formula  symmetry  method  remark  formation energy [eV per atom]  measured
Cu3Ni  Fm-3m, #225  RPA@r2SCAN  -  0.06  -
Li2CN2  I4/mmm, #139  AM05  -  -0.67  -
ZrTiSi2O8  C222, #21  r²SCAN  -  -3.04  -
V2CGe  R-3m, #166  SG4  -  -0.52  -
CoAlRuCu  I4/mmm, #139  HSE06  -  -0.28  -
B1 GaN  -  PET-OMAD-S (machine-learned potential)  -  -0.18  GaN (P63mc): formation enthalpy = -130 kJ/mol, or -0.67 eV per atom (a quantity whose measured values have been debated)
NaLi5H4At2  C222, #21  optB86b-vdW  -  -0.62  -
KNaZnO2  C2/c, #15  optB88-vdW  doubtful: it includes the strain energy of another functional's geometry  -1.60  -
AgInTeSe  I212121  OFR2  -  -0.37  -
RuSeF  P3m1, #156  HSE06  doubtful: it includes the strain energy of another functional's geometry  -0.84  -
CsIn3Br4  Cmmm  rev-vdW-DF2  -  -1.15  -
Ca3Cu2  Immm, #71  r²SCAN  -  -0.03  -
TaIr5  Cmmm, #65  SevenNet-0 (machine-learned potential)  -  -0.43  -
LiRb2TeF  P4/mmm, #123  PBEsol  -  -1.52  -
Zr2CSi  Pmn21, #31  MS1  -  -0.47  -
KYIn2I3Cl3  P1, #1  PBEsol  -  -1.43  -
RbCd4P2Bi  R-3m, #166  r2SCAN+rVV10  -  -0.22  -
Zr3NbGa2N2  P3m1, #156  r2SCAN+SOC  -  -1.14  -
KLi2BiS4  I-42m, #121  HSE06  -  -0.82  -
InAl4Sb4As  Cm  PET-MAD-S 1.6+D3(BJ) (machine-learned potential)  -  -0.27  -
CaC2N2S2  C2/c, #15  PBEsol  -  -0.42  -
TlCdRhCl6  P312, #149  PET-OMAD-S (machine-learned potential)  -  -0.89  -
Mg2RuIn3  R-3m, #166  LDA  doubtful: it includes the strain energy of another functional's geometry  -0.02  -
Ga5NP3As  Imm2, #44  LDA  doubtful: it includes the strain energy of another functional's geometry  -0.32  -